Computed values

MACE-MPA-0 (machine-learned potential) run on orthorhombic Au₄In (space group Imma) finished: formation energy per atom = -0.07 eV atom⁻¹
DFT-PBEsol run on hexagonal Ti₂ScN (space group P6₃/mmc) finished: density of states N(E) averaged over approximately E_F ± 0.2 eV = 1.153 states/eV per atom
DFT (r2SCAN) run on orthorhombic La₃Li₂Sn₂ (space group Immm), (001) biaxial strain, ε = -2.4% finished: a-axis length = 4.530 angstrom, cell length b = 4.632 angstrom, c lattice constant = 19.33 angstrom, ρ_calc = 5.470 g/cm3, nearest-neighbor distance averaged over all atoms = 2.946 angstrom, shortest Sn nearest-neighbour distance = 2.701 angstrom
MACE-MPA-0 (machine-learned potential) run on monoclinic Hf₅Zr₃N₈ (space group P2/m), (001) biaxial strain, ε = -1.5% finished: strain-induced change in total energy = 7.100 meV atom⁻¹, mean in-plane stress (negative in compression) = -6.481 GPa
DFT-PBEsol run on monoclinic Sr₂Ni₆Sn (space group C2/m) finished: atomic volume = 16.3 Å³ per atom
PBEsol+DMFT run on tetragonal MnRu₄Pb₃ (space group I4/mmm), (001) biaxial strain, ε = +0.8% finished: maximum dynamically screened moment of a d shell in the paramagnetic state = 3.888 Bohr magnetons, largest instantaneous d-electron local moment = 4.006 Bohr magnetons
DFT-PBEsol run on L10 CoPt (space group P4/mmm), (001) biaxial strain, ε = +3% finished: density of states N(E) averaged over approximately E_F ± 0.2 eV = 1.264 states/eV per atom, mean Fermi speed = 3.537 10⁵ m/s, spin polarization P close to the Fermi level = -67.46 %, maximum spin magnetic moment on a single atom = 1.883 Bohr magnetons, orbital magnetic moment of the most magnetic element = 0.092 Bohr magnetons, strain-induced change in total energy = 24.52 meV atom⁻¹ [measured: CoPt (P4/mmm): ordered moment 1.7 μB (for Co, on a powder)]
GFN1-xTB (tight binding) run on tetragonal Sn₅Si₃ (space group P4̄m2) finished: Hill-averaged shear modulus G_H = 20.37 GPa, Young's modulus (Voigt–Reuss–Hill average) = 55.23 GPa, C11 = 91.15 GPa, C12 = 47.71 GPa, C13 = 54.06 GPa, C33 = 81.01 GPa
MACE-MPA-0 (machine-learned potential) run on monoclinic Mg₂Pb₂Zn₃S₇ (space group Cm) finished: frequency of the lowest Γ-point optical mode (negative values denote imaginary frequencies) = 20.27 cm⁻¹
hybrid DFT (HSE06) run on rhombohedral cesium hexafluoroosmate(V) (space group R3̄m), uniaxial strain ∥ [11̄00]: +0.5% finished: a-axis length = 8.149 angstrom, c lattice constant = 8.213 angstrom, ρ_calc = 4.626 g/cm3, nearest-neighbor distance averaged over all atoms = 2.052 angstrom, shortest Os nearest-neighbour distance = 1.892 angstrom, maximum distance from Os to its first-shell neighbors = 1.893 angstrom
DFT (r2SCAN) run on orthorhombic ZrTi₃N₂ (space group Imma) finished: density of states N(E) averaged over approximately E_F ± 0.4 eV = 0.486 states/eV per atom
hybrid DFT (HSE06) run on monoclinic Rb₂KNaCu₂P₂ (space group Pm) finished: theoretical E_g (direct) = 1.849 eV